Within SevenNet-0 (machine-learned potential), Ga₂O₃ (Pbcn) (biaxially strained by +2.4% in the (001) plane) is found to have a volume of 10.1 Å³ per atom. In the lab, unstrained Ga2O3 (C2/m) shows a volume of 10.44 Å³/atom (273 K, diffraction).
Li₃MoI₆ (Fm3̄m) (under 15 GPa) was studied in PET-OMat-S (machine-learned potential), where its volume equals 25.9 Å³ per atom.
Within rev-vdW-DF2, PbCdO₂ (P4mm) is found to have a volume of 17.8 Å³ per atom.
VHf2NbC4 (Pmmm) was studied in DFT (r2SCAN), where its volume equals 11.3 Å³ per atom.